We ran DFT (PBE) on layered RhLiO₂ (+1.6% uniaxial strain along [11-20]) and found that its calculated minimum direct band gap is 1.462 eV. When BaTe (Fm3̄m) (on the lattice of PbTe) is calculated with PBE0, the calculated minimum direct band gap is 2.347 eV. We ran DFT (LDA) on In2AlN3 (I-4m2) (+3.6% uniaxial strain along [001]) and found that its calculated minimum direct band gap is 0.386 eV. When wurtzite BN is calculated with HSE06@PBE, the calculated minimum direct band gap is 9.992 eV. As measured, BN (hexagonal (layered), P63/mmc) has a smallest direct gap of 6.42 eV (film, 300 K, photocurrent excitation spectroscopy).